Ca8Cu2Au (Cm) by DFT-r2SCAN → volume 32.4 Å³/atom
Nb2Mn4Ga3C3 (#15) by DFT-r2SCAN → volume 12.4 Å³/atom
Y2Ru3Ir (P63/mmc) by DFT-r2SCAN → volume 17.6 Å³/atom
PdSn6Bi2 (P-62m) by r2SCAN+rVV10 → volume 27.1 Å³/atom
CuAsBrCl6 (#1) by r2SCAN+rVV10 → volume 27.9 Å³/atom
LiCrCl4 (Imma) by r2SCAN+U → volume 21.6 Å³/atom
NaCaP3O9 (#2) by DFT-r2SCAN → volume 12.4 Å³/atom
niobium(V) iodide (NbI5) (#2) by r2SCAN+rVV10 → volume 38.5 Å³/atom; vs experiment: volume 37.95 Å³/atom (diffraction)